Calculated properties

We ran PBEsol on ordered Ge0.25Si0.75 (space group #160) and found that its V/N is 21 A^3/atom.

We ran HSE06 on Bi2S3 (space group R-3c) (+1.6% uniaxial strain along [0001]) and found that its V/N is 28 A^3/atom. In experiments on unstrained Bi2S3 (Pnma), the volume is 25.11 Å³/atom (diffraction).

When BaSe2S (space group #113) is calculated with PBEsol+D3, the V/N is 26 A^3/atom.

We ran SevenNet-l3i5 (machine-learned potential) on perovskite YScO3 and found that its V/N is 13 A^3/atom.

When Ni2Sn (space group #227) is calculated with SevenNet-l3i5 (machine-learned potential), the V/N is 14 A^3/atom.

When Zn3Al (space group C2/m) (-1% biaxial strain in the (010) plane) is calculated with PBEsol (remark: doubtful: the k-mesh, or the interpolation on it, may be too coarse), the V/N is 15 A^3/atom.

When SiSO (space group #24) is calculated with PET-OMAD-S (machine-learned potential), the V/N is 18 A^3/atom.

When TaSbV2O10 (space group #38) is calculated with r2SCAN, the V/N is 15 A^3/atom.

When ordered In2S0.5Se0.5 (space group #12) is calculated with r²SCAN+rVV10, the V/N is 26 A^3/atom.

We ran PBEsol on WRu5Al4 (space group #123) and found that its V/N is 13 A^3/atom.

When NaMgAs (space group #216) is calculated with AM05, the V/N is 23 A^3/atom. As measured, NaMgAs (P4/nmm) has a volume of 23.26 Å³/atom (diffraction).

We ran r²SCAN+rVV10 on Rb4HIBr2 (space group #10) and found that its V/N is 40 A^3/atom.

We ran r2SCAN on γ-WO3 and found that its V/N is 14 A^3/atom. In the lab, it shows a volume of 13.22 Å³/atom (diffraction).

When Ga2Al3Se8 (space group C2/m) is calculated with optPBE-vdW, the V/N is 23 A^3/atom.

When BaO4Br2 (space group #68) is calculated with rVV10, the V/N is 19 A^3/atom.

When Zr2BC (space group Amm2) is calculated with r2SCAN, the V/N is 13 A^3/atom.

We ran AM05 on TiAg3 (space group #194) and found that its V/N is 17 A^3/atom.

We ran r2SCAN on LaY4Ag (space group #123) and found that its V/N is 31 A^3/atom.

When CaZnSe2 (space group #166) is calculated with LDA, the V/N is 21 A^3/atom.

We ran HSE06+D3(BJ) on Sn2O3 (space group #12) (+1% biaxial strain parallel to (001)) and found that its V/N is 15 A^3/atom.

When ordered MgS0.5Te0.5 (space group #160) (+3% biaxial strain parallel to (0001)) is calculated with LAK, the V/N is 29 A^3/atom.

We ran PBEsol on Al4GaNAs4 (space group I-4) and found that its V/N is 19 A^3/atom.

We ran r2SCAN on Cu2As (space group #225) and found that its V/N is 15 A^3/atom. When Cu2As (P4/nmm) is measured, the volume is 14.21 Å³/atom (diffraction).

We ran r2SCAN on A-type Y2O3 (space group #164) (uniaxial strain ∥ [1-100]: +0.75%) and found that its V/N is 14 A^3/atom. Measurements on unstrained Y2O3 (Ia-3) find a volume of 14.90 Å³/atom (295 K, diffraction).